Within MEAM (force field), tetragonal Fe5Co2MnNi2 (P4/mmm) (-1% uniaxial strain parallel to [100]) is found to have a mean atomic volume of 11.7 Å³ per atom.
Within PBE, orthorhombic AuCuSn8 (C222) is found to have a mean atomic volume of 25.5 Å³ per atom.
Within PBEsol, cubic Be4MnZn (F-43m) is found to have a mean atomic volume of 9.2 Å³ per atom.
Measurements on unstrained CuAlO2 (P63/mmc) find a volume of 9.99 Å³/atom (diffraction). Within rigid-ion Morse (force field), 2H delafossite CuAlO2 (-4.5% uniaxial strain parallel to [0001]) is found to have a mean atomic volume of 9.6 Å³ per atom.
Within PET-OMat-S (machine-learned potential), orthorhombic VSnS4 (Cmmm) (under 0.5 GPa) is found to have a mean atomic volume of 20.9 Å³ per atom.
In the lab, MgCo6Ge6 (P6/mmm) shows a volume of 13.27 Å³/atom (diffraction). hexagonal MgCo6Ge6 (P6/mmm) was studied in PBE, where its mean atomic volume equals 13.2 Å³ per atom.
Within LDA, cubic Ru3Pt (Pm-3m) is found to have a mean atomic volume of 13.4 Å³ per atom.
hexagonal SnWS2Se2 (P-6m2) was studied in vdW-DF-cx, where its mean atomic volume equals 21.1 Å³ per atom.
Within PBEsol, tetragonal In2GaPAs2 (P-4m2) is found to have a mean atomic volume of 25.3 Å³ per atom.
Within optB88-vdW, cubic HfIr2 (Fd-3m) is found to have a mean atomic volume of 16.9 Å³ per atom.
In the lab, AlSb (F-43m) shows a volume of 28.86 Å³/atom (diffraction). cubic AlSb (Pa-3) was studied in PET-OMat-S (machine-learned potential), where its mean atomic volume equals 27.5 Å³ per atom.
Within PBEsol, monoclinic HfZrO4 (P21) (-3.6% isotropic strain within the (001) plane) is found to have a mean atomic volume of 11.1 Å³ per atom.
rhombohedral ZrSi4C5 (R3m) was studied in PBE, where its mean atomic volume equals 11.6 Å³ per atom.
Within r2SCAN, monoclinic Hf3NbO8 (P2/m) is found to have a mean atomic volume of 12.3 Å³ per atom.
In experiments on ZnAs (Pbca), the volume is 19.49 Å³/atom (300 K, diffraction). Within PBE, orthorhombic ZnAs is found to have a mean atomic volume of 20.1 Å³ per atom.
trigonal GeTi3O8 (P312) (-1.5% uniaxial strain parallel to [0001]) was studied in PET-OMat-S+D3(BJ) (machine-learned potential), where its mean atomic volume equals 22.0 Å³ per atom.
tetragonal Fe2PtNi9 (P4/mmm) (+4.5% isotropic strain within the (100) plane) was studied in PBEsol, where its mean atomic volume equals 11.3 Å³ per atom.
Within PBEsol, trigonal YGaN2 (P3m1) is found to have a mean atomic volume of 14.6 Å³ per atom.
tetragonal In4AsSb3 (P-4m2) (under 3 GPa) was studied in PBE+D3(BJ), where its mean atomic volume equals 31.8 Å³ per atom.
cubic Ni3Ga (Pm-3m) was studied in PBEsol, where its mean atomic volume equals 11.0 Å³ per atom.
Within TPSS, tetragonal Co2Cu (P4/mmm) is found to have a mean atomic volume of 13.2 Å³ per atom.
As measured, unstrained Cu3Sn (Pmmn) has a volume of 14.05 Å³/atom (diffraction). Within PET-OMAD-S (machine-learned potential), ε-Cu3Sn (Pmmn) (-1.5% biaxial strain in the (001) plane) is found to have a mean atomic volume of 13.6 Å³ per atom.
Experiment gives ZrC (Fm-3m) a volume of 12.98 Å³/atom (298 K, diffraction). B3 ZrC was studied in MS2, where its mean atomic volume equals 16.3 Å³ per atom.
When unstrained SnSe (Fm-3m) is measured, the volume is 27.27 Å³/atom (diffraction). beta-SnSe (-3% uniaxial strain parallel to [100]) was studied in LDA, where its mean atomic volume equals 25.2 Å³ per atom.